Calculated properties

compound & space group & case & method & remark & result & experiment \\
\hline
Ge1 Sb1 & Fm-3m & ε_biax = +1% in the (001) plane & DFT-r2SCAN & - & average vF 14.73 10⁵ m/s; strain-induced change in total energy 2.686 meV/atom; mean in-plane stress (negative in compression) 1.784 GPa & - \\
rutile-type FeF2 & - & - & DFT-PBE & - & calculated energy gap 0.38 eV & - \\
Re1 S8 W3 & P-6m2 & 4.5 GPa & GFN1-xTB (tight binding) & doubtful: it relaxed to a cell whose proportions differ from the given one's by over 8% & density of states within about 0.4 eV of the Fermi energy 0.219 states/eV per atom & - \\
Al1 As1 C2 Ti4 & P-6m2 & - & optB88-vdW & - & density of states within about 0.2 eV of the Fermi energy 0.597 states/eV per atom & - \\
Mn3Ni2AgP3 & Amm2 & +0.8% biaxial strain in the (001) plane & DFT-PBEsol & - & density of states within about 0.2 eV of the Fermi energy 0.658 states/eV per atom; spin polarization P close to the Fermi level -29.90 %; maximum spin magnetic moment on a single atom 2.271 Bohr magnetons; strain-induced change in total energy 0.867 meV/atom; mean in-plane stress (negative in compression) 1.617 GPa & - \\
Cr1 Li1 S2 & C2/m & - & DFT-PBEsol & - & formation energy from the elements -1.03 eV/atom & - \\
C1 Ca3 Te1 & Pm-3m & - & B3LYP & - & calculated direct gap Eg,dir 0.464 eV & - \\
As2 B3 Ga2 N3 & Cm & - & GLLB-SC & - & calculated direct gap Eg,dir 1.236 eV & - \\
Ge1 Si11 & P3m1 & - & DFT-HSE06 & - & calculated direct gap Eg,dir 2.103 eV & - \\
I1 Na1 & Fm-3m & - & revPBE+D3(BJ) & - & atomic volume 32.3 A^3/atom & volume = 33.90 Å³/atom (diffraction) \\
weberite-type Y3TaO7 & C222_1 & [010]–[001] shear strain: +1.12% & PET-MAD-S 1.6 (machine-learned potential) & - & strain-induced change in total energy 0.510 meV/atom; shear component of the stress tensor 1.108 GPa & - \\
H4 Li2 Pd1 & I4/mmm & - & PET-OMat-S (machine-learned potential) & - & atomic volume 9.3 A^3/atom & - \\